DFT results

compound & space group & system & theory & result & observed \\
\hline
SrB2PbO6 & R-3, no. 148 & (0001) in-plane biaxial strain of +1.5% & HSE & a 5.099 Å; length of lattice vector c 16.99 Å; mass density 5.370 g/cm3; ⟨d_NN⟩ 1.576 Å; shortest center-to-vertex distance in the O coordination polyhedron 1.380 Å; longest center-to-vertex distance in the O coordination polyhedron 1.380 Å & - \\
ordered Cs0.5Rb0.5O & C2/c, no. 15 & - & evGW0@r2SCAN & calculated smallest valence-to-conduction band gap at the same k-point 4.029 eV & - \\
In3BN3P & Cm, no. 8 & - & vdW-DF-C09 & density of states N(E) averaged over approximately E_F ± 0.2 eV 0.063 states/eV per atom & - \\
NaCaLuH6 & P-6, no. 174 & - & HSE & calculated smallest valence-to-conduction band gap at the same k-point 4.796 eV; harmonic mean of the directional hole effective masses 1.384 m0 & - \\
MoTe2F & R-3m, no. 166 & in the unit cell of CrTe2F & WC & total magnetic moment per atom 0.26 Bohr magnetons per atom & - \\
W3Cu2Al4 & C2/m, no. 12 & - & r²SCAN & density of states N(E) averaged over approximately E_F ± 0.2 eV 0.592 states/eV per atom & - \\
Sb4Se3 & R-3m, no. 166 & (0001) in-plane biaxial strain of +3% & HSE06+D3(BJ) & atomic volume 26.9 Å3/atom & - \\
Sb2O5 & Cmmm & - & GGA-PBEsol & E_f -1.18 eV atom⁻¹ & Sb2O5 (C2/c): formation enthalpy = -232 kcal/mol (298 K) \\
Sr3WS6 & C2/m, no. 12 & - & r²SCAN & E_f -1.52 eV atom⁻¹ & - \\
ordered Pb2MgSe2.5Te0.5 & P-3m1, no. 164 & (11-20) in-plane biaxial strain of +2.4% & DD-RSH-CAM & calculated smallest valence-to-conduction band gap at the same k-point 0.972 eV & - \\
ZnPbSn4N2 & P-6m2, no. 187 & - & r2SCAN+rVV10 & mass density 7.885 g/cm3; ⟨d_NN⟩ 2.597 Å; a 3.322 Å; length of lattice vector c 17.09 Å; Sn-site bond length averaged over the 3 nearest neighbours 2.539 Å & - \\
high-pressure orthorhombic FeP4 & - & - & HSE & atomic volume 13.9 Å3/atom & volume = 14.13 Å³/atom (diffraction) \\
Cu6TaVTe8 & P-4m2 & +1% biaxial strain in the (110) plane & MS2 & calculated electronic band gap 0.89 eV & - \\
ZrSiTe & - & isolated sheet, uniaxial ε = +2% along the shortest lattice translation & HSE03 & calculated electronic band gap 0.00 eV & - \\
InSbSe3 & P3m1, no. 156 & - & r2SCAN+SOC & calculated electronic band gap 0.55 eV & InSbSe3 (α, orthorhombic): band gap = 1.1 eV \\
OCl2 & I4_1/amd, no. 141 & P = 0.5 GPa & HSE06+D3 & calculated electronic band gap 3.10 eV & - \\